1. CdSnZn2O4 (No. 6), Ag atom occupying a Cd lattice site (Ag_Cd), 1/4 substitution: rVV10 computed largest energy gap near the Fermi level 0.696 eV, computed energy of the lowest unoccupied state relative to the highest occupied state 0.000 eV
2. Li2MgTiO4 (I-4m2): B3LYP computed largest energy gap near the Fermi level 3.733 eV, computed energy of the lowest unoccupied state relative to the highest occupied state 3.733 eV
3. CaY2O4 (Cmcm): hybrid DFT (HSE06) computed largest energy gap near the Fermi level 4.766 eV, computed energy of the lowest unoccupied state relative to the highest occupied state 4.766 eV
4. Mg2SiO4 (No. 36), Pd atom occupying a Si lattice site (Pd_Si), dopant: Pd, 25%: MS2 computed largest energy gap near the Fermi level 1.805 eV, computed energy of the lowest unoccupied state relative to the highest occupied state 1.805 eV; vs experimental value: undoped Mg2SiO4 (Pnma): optical gap = 8.4 eV (optical absorption and reflectivity)
5. hexagonal perovskite BaNiO3, Be atom occupying an O lattice site (Be_O), 1/18 substitution: hybrid DFT (HSE06) (remark: doubtful: the run may have ended in a false, metastable or unconverged electronic or spin state) computed largest energy gap near the Fermi level 0.892 eV, computed energy of the lowest unoccupied state relative to the highest occupied state 0.411 eV, net magnetic moment of the simulation cell (spin only) 2 Bohr magnetons, maximum local spin moment 0.726 Bohr magnetons
6. Li2AlBS4 (No. 82), Si atom occupying a B lattice site (Si_B), 1/8 substitution: SCAN+rVV10 (remark: doubtful: the moment doesn't fit the electron count, so bands are partly filled on this k-mesh) computed largest energy gap near the Fermi level 3.407 eV, computed energy of the lowest unoccupied state relative to the highest occupied state 0.000 eV
7. H2Ti6O13 (C2/m), neutral Ti vacancy (site 2 of 3), 42-atom cell: r2SCAN+D3(BJ) computed largest energy gap near the Fermi level 1.625 eV, computed energy of the lowest unoccupied state relative to the highest occupied state 0.717 eV
8. zinc-blende ZnS (F-43m), Mo substituting for Zn, 1 in 16: DFT (PBEsol) computed largest energy gap near the Fermi level 1.902 eV, computed energy of the lowest unoccupied state relative to the highest occupied state 0.323 eV; vs experimental value: undoped ZnS (F-43m): band gap = 3.7 eV (295 K, optical transmission)
9. MgPb3Sn2Se6 (No. 156): LAK computed largest energy gap near the Fermi level 0.441 eV, computed energy of the lowest unoccupied state relative to the highest occupied state 0.441 eV
10. BaSrBiAt (No. 160): hybrid DFT (HSE06) computed largest energy gap near the Fermi level 1.417 eV, computed energy of the lowest unoccupied state relative to the highest occupied state 1.417 eV
11. Na4TiO4 (No. 2), neutral O vacancy (V_O) (site 3 of 4), 36 atoms per supercell: hybrid DFT (HSE06) computed largest energy gap near the Fermi level 2.943 eV, computed energy of the lowest unoccupied state relative to the highest occupied state 2.148 eV
12. MgZn5O6 (No. 6): hybrid DFT (HSE06) computed largest energy gap near the Fermi level 2.733 eV, computed energy of the lowest unoccupied state relative to the highest occupied state 2.733 eV
13. BiSb5Se2Te7 (No. 156), As atom occupying a Se lattice site (As_Se) (3-fold site), 1/6 substitution: HSE06+D3(BJ) computed largest energy gap near the Fermi level 0.404 eV, computed energy of the lowest unoccupied state relative to the highest occupied state 0.000 eV
14. beta-SeO2, H atom occupying an O lattice site (H_O) (site 3 of 3), 1/16 substitution: HSE06+D3(BJ) (remark: doubtful) computed largest energy gap near the Fermi level 1.597 eV
15. monoclinic Ba2CoSi2O7, neutral Ba vacancy (V_Ba), 24 atoms per supercell: hybrid DFT (HSE06) computed largest energy gap near the Fermi level 2.835 eV, computed energy of the lowest unoccupied state relative to the highest occupied state 2.835 eV, net magnetic moment of the simulation cell (spin only) 8 Bohr magnetons, maximum local spin moment 3.080 Bohr magnetons
16. SrGa2O4 (No. 122), neutral Sr self-interstitial (Sr_i), 28 atoms per supercell: DD-r2SCANH computed largest energy gap near the Fermi level 3.938 eV, computed energy of the lowest unoccupied state relative to the highest occupied state 3.938 eV; vs experimental value: undoped SrGa2O4 (phase not stated): optical gap = 4.7 eV (optical absorption)
17. RuGa2 (Fddd): HSE12s+SOC computed largest energy gap near the Fermi level 0.482 eV, computed energy of the lowest unoccupied state relative to the highest occupied state 0.482 eV; vs experimental value: band gap = 0.42 eV (thermal gap)
18. Al4TiO8 (No. 12), Zn atom occupying an Al lattice site (Zn_Al) (4-fold site), 1/12 substitution: hybrid DFT (HSE06) computed largest energy gap near the Fermi level 3.276 eV, computed energy of the lowest unoccupied state relative to the highest occupied state 0.528 eV, net magnetic moment of the simulation cell (spin only) 1 Bohr magnetons, maximum local spin moment 0.327 Bohr magnetons
19. Ta2VO6 (No. 12), Cl atom occupying an O lattice site (Cl_O) (next to 1 Ta), 1/24 substitution: hybrid DFT (HSE06) (remark: doubtful: the run may have ended in a false, metastable or unconverged electronic or spin state) computed largest energy gap near the Fermi level 1.468 eV, computed energy of the lowest unoccupied state relative to the highest occupied state 1.468 eV, net magnetic moment of the simulation cell (spin only) 11 Bohr magnetons
20. PtNi3O6 (R3): DFT (r2SCAN) computed largest energy gap near the Fermi level 0.561 eV, computed energy of the lowest unoccupied state relative to the highest occupied state 0.561 eV
21. CsBiNb2O7 (No. 26), neutral Nb vacancy (V_Nb), 44 atoms per supercell: HISS (remark: doubtful) computed largest energy gap near the Fermi level 1.784 eV
22. Be4CoAl (F-43m): HSE03 computed largest energy gap near the Fermi level 0.541 eV, computed energy of the lowest unoccupied state relative to the highest occupied state 0.541 eV
23. In7N2PAs4 (No. 44), neutral N vacancy (V_N) (site 1 of 2), 28 atoms per supercell: hybrid DFT (HSE06) computed largest energy gap near the Fermi level 0.350 eV, computed energy of the lowest unoccupied state relative to the highest occupied state 0.000 eV
24. HgCN2 (No. 14): hybrid DFT (HSE06) computed largest energy gap near the Fermi level 3.245 eV, computed energy of the lowest unoccupied state relative to the highest occupied state 3.245 eV